Computed values

Formula & Symmetry & Case & experimental value & Method & Remark & Result \\
\hline
YW₂VO₈ & P2/c & - & - & PBE+U & - & volume 12.4 Å³ per atom \\
cubic silver oxide & Pn3̄m & -0.8% equibiaxial strain in (110) & unstrained Ag2O (Pn-3m): volume = 17.50 Å³/atom (diffraction) & DFT (PBEsol) & - & volume 17.3 Å³ per atom \\
WCoNi₂Si₈ & P2/m & - & - & DFT (PBEsol) & doubtful: it includes the strain energy of another functional's geometry & ΔE_f -0.26 eV per atom \\
CdBe2N2 & P-3m1 & - & - & PET-MAD-S 1.6 (machine-learned potential) & without LO-TO splitting & highest optical phonon frequency at Γ 698 cm^-1 \\
ScCu₂InO₄ & P2/m & -1% equibiaxial strain in (001) & - & SevenNet-0 (machine-learned potential) & - & strain-induced change in total energy 1.679 meV/atom; average in-plane stress (tensile positive) -1.979 GPa \\
TaFe₂Al & Fm3̄m & using the CrFe₂Al cell parameters & - & WC & - & magnetic moment 0.00 Bohr magnetons per atom \\
CuAu-ordered InGaSb₂ & - & - & - & DFT (PBE) & without LO-TO splitting & highest optical phonon frequency at Γ 189 cm^-1 \\
BaCaMgTeO₆ & F4̄3m & - & - & r2SCAN meta-GGA & - & ΔE_f -2.50 eV per atom \\
ThPt₂Ge₂ & P4/nmm & - & - & PET-OMat-S (machine-learned potential) & - & ΔE_f -0.92 eV per atom \\
KLaZr₂O₆ & Amm2 & - & - & WC & - & ΔE_f -3.38 eV per atom \\
Cu4SbAs & P4mm & +2.25% biaxial strain in the (001) plane, other dimensions held & - & PET-MAD-S 1.6 (machine-learned potential) & - & strain-induced change in total energy 9.746 meV/atom; average in-plane stress (tensile positive) 4.338 GPa \\
MoReTe₄ & - & isolated sheet & - & DFT (PBEsol) & - & DOS near E_F (about ±0.2 eV) 0.369 states/eV per atom \\
TiNbO₄ & Cmmm & - & - & DFT (PBE) & doubtful: it includes the strain energy of another functional's geometry & ΔE_f -2.78 eV per atom \\
Ge₄S₂SeTe & Pm & +2% equibiaxial strain in (001) & - & rev-vdW-DF2 & - & strain perpendicular to the (001) plane -1.197 % \\
Si3Sn & P-4m2 & +0.8% biaxial strain in the (001) plane & - & r2SCAN meta-GGA & without LO-TO splitting & highest optical phonon frequency at Γ 451 cm^-1 \\
B2 AuZn & - & - & - & r2SCAN meta-GGA & - & DOS near E_F (about ±0.2 eV) 0.229 states/eV per atom; mean Fermi speed 15.28 10⁵ m/s \\
TiSi₂O₆ & C222 & -2.4% strain applied along the [010] axis & - & HSEsol & - & computed minimum direct band gap 5.952 eV \\
PtCu₃Sn₄ & P2/m & +2% equibiaxial strain in (010) & - & PW91 & - & computed bandgap energy 0.00 eV \\
CaSrO₄ & I422 & - & - & optB86b-vdW & without LO-TO splitting & highest optical phonon frequency at Γ 844 cm^-1 \\
cadmium chloride & R3̄m & +2% equibiaxial strain in (0001) & - & PBE+D3 & - & electron effective mass m* 0.38 m0 \\
Li6NBr3 & I4/m & started as I4/m & Li6NBr3 (Fm-3m): volume = 17.59 Å³/atom (diffraction) & DFT-LDA & - & volume 16.2 Å³ per atom \\
CaSrF₄ & R3̄m & - & - & GW (G0W0@PBE) & - & computed bandgap energy 10.23 eV \\
PbSnTe₂ & P4/mmm & - & Pb0.5Sn0.5Te (alloy, cubic rocksalt, Fm-3m): highest zone-centre phonon = 29.04 cm⁻¹ (5 K, inelastic neutron scattering) & PET-MAD-S 1.6 (machine-learned potential) & without LO-TO splitting & highest optical phonon frequency at Γ 68 cm^-1 \\
RuRhAl₂ & P4/mmm & +1% strain applied along the [110] axis & - & DFT (PBE) & - & min. optical phonon freq. at Γ (imag. as negative) 131.8 cm^-1 \\
AgTiAl₂ & P6̄m2 & - & - & DFT-LDA & - & ΔE_f -0.26 eV per atom \\
Sc4Te2Se & R-3m & - & - & DFT (PBEsol) & - & DOS near E_F (about ±0.2 eV) 0.987 states/eV per atom \\
wurtzite CdSe & P63mc & - & volume = 28.05 Å³/atom (diffraction) & DFT (PBEsol) & - & volume 28.0 Å³ per atom \\
TaSiCSn & Pmm2 & -0.5% strain applied along the [001] axis & - & DFT (PBE) & doubtful & mean Fermi speed 3.081 10⁵ m/s \\
In₂CO & P3m1 & - & - & DFT (PBE) & without LO-TO splitting & highest optical phonon frequency at Γ 510 cm^-1 \\
Cd₂AsI & - & isolated sheet, using the Cd₂AsBr cell parameters & - & DFT-LDA & doubtful & ionization energy 4.13 eV \\
WC-type molybdenum mononitride & P6̄m2 & +1.5% equibiaxial strain in (0001) & unstrained MoN (WC type, P-6m2): a = 2.86, c = 2.804 Å; unstrained MoN (hexagonal): density = 9.2 g/cm³ (298 K) & DFT (PBEsol) & - & cell parameter a 2.889 Å; c-axis lattice parameter 2.800 Å; ρ 9.023 g/cm³; average distance from each atom to its closest neighbor 2.178 Å; min. N–1NN distance 2.178 Å; maximum first-shell N–neighbour separation r_max 2.178 Å \\
Mn₆ZnSnC₂ & P4/mmm & +3.6% strain along the [100] axis, no transverse cell relaxation & - & DFT (PBEsol) & - & average distance from each atom to its closest neighbor 2.079 Å; min. C–1NN distance 1.898 Å; maximum first-shell C–neighbour separation r_max 1.977 Å \\